Experimentally, ZrV2 (Fd-3m) has a volume of 17.01 Å³/atom (diffraction). DFT (r2SCAN) predicts that C15 ZrV₂ in Fd3̄m has a V/N of 16 Å^3/atom. DFT-LDA predicts that SnGe3S4 in C2/m has a V/N of 20 Å^3/atom. Measurements on ZnSiO3 (C2/c) find a volume of 11.05 Å³/atom (diffraction). PBE+D3(BJ) predicts that ZnSiO₃ in R3m has a V/N of 11 Å^3/atom. PET-OMat-S (machine-learned potential) gives BaSr₂Cl₆ in P6̄ ((0001) biaxial strain, ε = -4.5%) a V/N of 26 Å^3/atom. MACE-MPA-0 (machine-learned potential) gives ordered NiGe₀.₂₅Si₀.₇₅ in P2₁ (8 GPa) a V/N of 12 Å^3/atom. DFT (PBEsol) gives ordered Al₁.₇₅Ga₀.₂₅NP in Pm (4 GPa) a V/N of 14 Å^3/atom. DFT (PBEsol) gives FeSi in P63/mmc (started as NiAs type) a V/N of 11 Å^3/atom. When unstrained NiAl (Pm-3m) is measured, the volume is 11.96 Å³/atom (diffraction). DFT (PBE) gives B2 NiAl in Pm-3m (+1% uniaxial strain along [111]) a V/N of 12 Å^3/atom. DFT (PBE) predicts that ZrPt₂NiGe₄ in Pm (ε_[010] = -2%, uniaxial) has a V/N of 17 Å^3/atom. Experimentally, LiNbO3 (R3c) has a volume of 10.63 Å³/atom (293 K, diffraction). revPBE gives ferroelectric LiNbO3 in R3c a V/N of 11 Å^3/atom. DFT (PBEsol) gives Ca₂Pb₃Ga₃ in P4̄m2 a V/N of 24 Å^3/atom. PET-OMat-S+D3(BJ) (machine-learned potential) predicts that TlGaSeTe in P-6m2 (-0.75% uniaxial strain along [1-100]) has a V/N of 30 Å^3/atom. DFT-LDA predicts that MgCd3Te4 in P3m1 (+2% uniaxial strain along [11-20]) has a V/N of 33 Å^3/atom. PET-OMat-S (machine-learned potential) predicts that Ag5CoSn2 in Pmm2 (at 2.5 GPa) has a V/N of 18 Å^3/atom. DFT (PBEsol) gives CdAgPO4 in Cmcm (-1% biaxial strain in the (001) plane) a V/N of 12 Å^3/atom. DFT (PBEsol) predicts that Ge5Si2C3 in Cm (at 8 GPa) has a V/N of 13 Å^3/atom. DFT (PBE) gives Ni₃Ga₂Sn₂ in Cm (ε_[100] = +2%, uniaxial) a V/N of 17 Å^3/atom. GFN1-xTB (tight binding) gives ordered Ge₀.₆Si₀.₄ in R3m a V/N of 23 Å^3/atom. PET-OMat-S (machine-learned potential) predicts that LaBiTi₂O₆ in P4/mmm (4 GPa) has a V/N of 12 Å^3/atom. In the lab, unstrained BeO (P63mc) shows a volume of 6.90 Å³/atom (diffraction). DFT (PBE) gives wurtzite BeO in P6₃mc (ε_[112̄0] = +3%, uniaxial) a V/N of 7 Å^3/atom. PBE+D3(BJ) predicts that GeSn3S5Se3 in Pm has a V/N of 23 Å^3/atom. MACE-MPA-0+D3(BJ) (machine-learned potential) predicts that SnGeP2 in R3m has a V/N of 25 Å^3/atom. optB88-vdW gives ordered Sn₀.₅Si₀.₅O₂ in I4₁/a a V/N of 10 Å^3/atom. DFT (PBE) gives In₂GaB₂Sb₅ in Imm2 a V/N of 27 Å^3/atom. DFT-LDA gives B2 CoAl in Pm3̄m a V/N of 11 Å^3/atom. In experiments on unstrained PbNb2O6 (R3m), the volume is 13.62 Å³/atom (diffraction). DFT (PBEsol) gives PbNb₂O₆ in R3 ((0001) biaxial strain, ε = +0.5%) a V/N of 14 Å^3/atom. In experiments on SnO2 (P42/mnm), the volume is 11.92 Å³/atom (diffraction). PET-MAD-S 1.6 (machine-learned potential) gives SnO₂ in P3₂21 a V/N of 17 Å^3/atom. DFT (PBE) predicts that ordered TlGaSe₀.₅Te₁.₅ in Cmcm has a V/N of 31 Å^3/atom. DFT (PBE) predicts that Ag2Ni3P in R-3m has a V/N of 13 Å^3/atom. DFT (PBEsol) gives LiNiO₂ in P4/mmm ((110) biaxial strain, ε = +1.5%) a V/N of 8 Å^3/atom. Experimentally, unstrained InAs (F-43m) has a volume of 27.79 Å³/atom (diffraction). DFT (PBEsol) gives ZB InAs ((001) biaxial strain, ε = -1%) a V/N of 28 Å^3/atom. MACE-MPA-0 (machine-learned potential) gives PbB2SiO6 in R-3 a V/N of 11 Å^3/atom.